DFT results

Ga1 La1 O3 (Imma) was studied in hybrid DFT (HSE06), where its calculated smallest direct gap equals 5.024 eV. When Ga1 La1 O3 (Pnma) is measured, the band gap is 4.4 eV.
Within DFT (r2SCAN), Ruddlesden–Popper Ba₃Zr₂O₇ is found to have a shear modulus (Hill average) of 70.50 GPa, a Young's modulus (Hill average) of 179.2 GPa, an elastic constant C11 of 259.9 GPa, an elastic constant C12 of 67.47 GPa and an elastic constant C13 of 73.66 GPa.
Within DFT (PBE), Au1 Ni5 Sn2 (Amm2) is found to have a volume of 14.0 Å³/atom.
Co1 Ir2 Ru3 (C2/m) was studied in PET-OMat-S (machine-learned potential), where its bulk modulus equals 275 GPa.
Within DFT (LDA), Al2InGaO6 (P-3m1) (+1.5% uniaxial strain along [0001]) is found to have a calculated smallest direct gap of 2.937 eV.
Within MACE-MPA-0 (machine-learned potential), Hf4 N7 Nb1 Zr2 (C2/m) (uniaxial [001] strain of +1.5%) is found to have a volume of 11.8 Å³/atom.
A 2D slab of In1 Se1 (isotropic in-plane strain of +3%) was studied in DFT (LDA), where its electron affinity equals 4.84 eV.
Al1 As2 Ga1 (P3m1) was studied in PET-OMAD-S+D3(BJ) (machine-learned potential), where its volume equals 22.1 Å³/atom.